Pb5SnS3Te3 in P3m1 (-2.4% uniaxial strain parallel to [0001]) was studied in B3LYP, where its computed band gap equals 1.1 eV.
Within HSE06+D3(BJ), Ag2TeCl6 in R-3 (+1% biaxial strain in the (11-20) plane) is found to have a computed band gap of 3.5 eV.
Within r2SCAN+D3(BJ), KInP2S7 in C2 is found to have a computed band gap of 2.5 eV.
Within DFT (PBEsol), FeIr3Ga2 in P4/mmm (-1% (110) biaxial strain) is found to have a computed band gap of 0.0 eV.
Within HSE06 hybrid DFT, RaSrCaFeSe6 in F-43m is found to have a computed band gap of 0.0 eV.
Within ωB97X, IrAuS4 in P2/m (+2.25% biaxial strain in the (001) plane, other dimensions held) is found to have a computed band gap of 5.6 eV.
AsCl3 in R-3 (under 1.5 GPa pressure) was studied in B1WC, where its computed band gap equals 4.7 eV.
Within HSE06 hybrid DFT, Sr2TeSe2 in I4/mmm (under 2 GPa pressure) is found to have a computed band gap of 1.5 eV.
CdGe2ZnO4 in Imm2 (on the lattice of CdSn2ZnO4) was studied in HSE06 hybrid DFT, where its computed band gap equals 1.8 eV.
Rb4F3Br in Pmmm was studied in DFT (PBEsol), where its computed band gap equals 4.4 eV.
In experiments on unstrained MgSiO3 (enstatite, Pbca), the band gap is 8.8 eV (300 K, normal-incidence specular reflectance). MgSiO3 in P21/c (+2% (100) biaxial strain) was studied in r2SCAN meta-GGA, where its computed band gap equals 5.5 eV.
In the lab, unstrained BaNb2O6 (C2221) shows a band gap of 3.77 eV (powder, diffuse reflectance). BaNb2O6 in Pmma (-1.6% (010) biaxial strain) was studied in MS2, where its computed band gap equals 2.1 eV.